Computed values

* Rh2GaPb [#194]: r²SCAN volume per atom 17.4 A^3/atom
* NbVO4 [#80]: r²SCAN+rVV10 volume per atom 11.0 A^3/atom
* ZrIrSn [#189]: GGA-PBE volume per atom 19.5 A^3/atom [measured: volume = 18.88 Å³/atom (diffraction)]
* CsNaBe2O3 [#2]: r²SCAN+rVV10 volume per atom 15.0 A^3/atom
* Na5OsO6 [#12]: r²SCAN volume per atom 11.8 A^3/atom
* EuTe [F-43m]: r²SCAN+rVV10 volume per atom 48.4 A^3/atom [measured: EuTe (Fm-3m): volume = 35.68 Å³/atom (diffraction)]
* NaCaAs [#62]: r²SCAN+rVV10 volume per atom 26.0 A^3/atom
* MnWO5 [P-1]: r²SCAN+U volume per atom 10.5 A^3/atom
* Lu2Bi2Hf3S12 [#12]: r²SCAN+rVV10 volume per atom 25.1 A^3/atom
* TiSiO4 [#216]: HSE06 volume per atom 20.3 A^3/atom
* LiFe2MoO6 [R3]: r²SCAN volume per atom 10.2 A^3/atom
* Ba2La3As4 [#193]: r²SCAN volume per atom 31.7 A^3/atom